Task: estimate the PBE result for InGaAl2N4 [P-4m2].
Answer: volume 12.1 Å³/atom

Task: estimate the LDA result for Ge [R-3m].
Answer: volume 21.9 Å³/atom
Experimentally, Ge (Fd-3m) has a volume of 22.63 Å³/atom (298 K, diffraction).